SrSbO3 (space group C2/m) / GGA-PBEsol / V/N 14 Å^3/atom
MnCr3Ga4 (space group P4/mmm) / PET-OMat-S (machine-learned potential) / V/N 14 Å^3/atom
NaCd4Bi3 (space group P4/mmm) / GGA-PBEsol / V/N 29 Å^3/atom
Y3Co2In3 (space group P-62m) / HISS / V/N 22 Å^3/atom
Sr2Cu2O5 (space group Pbam), -2.4% [100] uniaxial strain / HSEsol / V/N 12 Å^3/atom
β-ditantalum nitride, -1.2% [1-100] uniaxial strain / PET-MAD-S 1.6 (machine-learned potential) / V/N 13 Å^3/atom
IrCu5 (space group Cmmm) / GGA-PBEsol / V/N 12 Å^3/atom
Co3PdPt2 (space group Amm2) / GGA-PBEsol / V/N 13 Å^3/atom
Ta3Cu4 (space group I4/mmm) / GGA-PBEsol / V/N 14 Å^3/atom
Ba2Cu2Cr2TeS5 (space group Pm) / HSE / V/N 22 Å^3/atom
WSn2S5Se (space group Cm) / rev-vdW-DF2 / V/N 23 Å^3/atom
Zr5BSn3 (space group P6_3/mcm), -1% [1-100] uniaxial strain / GGA-PBEsol / V/N 20 Å^3/atom
Ba2CuSi2O7 (space group P-42_1m), at a pressure of 2 GPa / r²SCAN / V/N 15 Å^3/atom; vs observed: Ba2CuSi2O7 (P-421m) at ambient pressure: volume 15.19 Å³/atom (diffraction)
C18H10I2O2S2 (space group P21/c) / r2SCAN+D3(BJ) / V/N 13 Å^3/atom
RbBiS2 (space group R3m) / PET-OMat-S (machine-learned potential) / V/N 30 Å^3/atom
ZrNiGe2 (space group P4/nmm) / GGA-PBEsol / V/N 16 Å^3/atom
Mn2HfWO8 (space group Cmmm) / r²SCAN / V/N 11 Å^3/atom
C4HN5 (space group P2_1/c) / PET-OMAD-S+D3(BJ) (machine-learned potential) / V/N 12 Å^3/atom; vs observed: volume 12.52 Å³/atom (110 K, diffraction)
Ru2CuAl6 (space group C2/m), chemically ordered, Immm / GGA-PBEsol / V/N 16 Å^3/atom
RuPtPdNi5 (space group P4/mmm) / GGA-PBEsol / V/N 12 Å^3/atom
Sr2ZrTiO6 (space group P4/mmm) / r²SCAN / V/N 13 Å^3/atom
Cs2SI2Br4 (space group I4/mmm) / PET-MAD-S 1.6 (machine-learned potential) / V/N 37 Å^3/atom
Ba2RuCdN (space group P4/mmm) / HSE / V/N 26 Å^3/atom
SnGePb4 (space group Cm), -1% uniaxial strain along [010] / r²SCAN / V/N 37 Å^3/atom